First-principles data

## MgGeN2 (space group R-3m), uniaxial strain ∥ [1-100]: +1%
HSE results
V/N: 9 Å³ per atom

## C10H16O5 (space group P1), at 2 GPa
rVV10 results
remark: doubtful: the cell isn't fully relaxed
V/N: 7 Å³ per atom

## Mn2FePdNi2 (space group P3m1)
r²SCAN results
V/N: 13 Å³ per atom

## Hf2MnFe3 (space group R-3m)
GGA-PBEsol results
V/N: 14 Å³ per atom

## 4H-SiC (space group P63mc)
GGA-PBEsol results
V/N: 10 Å³ per atom
experimental value: SiC (R3m): volume 10.33 Å³/atom (diffraction)

## CdMnGe (space group P4/nmm)
HSE results
V/N: 20 Å³ per atom

## Lu3ZrRu4 (space group C2/m)
GGA-PBEsol results
V/N: 17 Å³ per atom

## rock-salt GaP
GFN1-xTB (tight binding) results
V/N: 19 Å³ per atom
experimental value: GaP (F-43m): volume 20.24 Å³/atom (diffraction)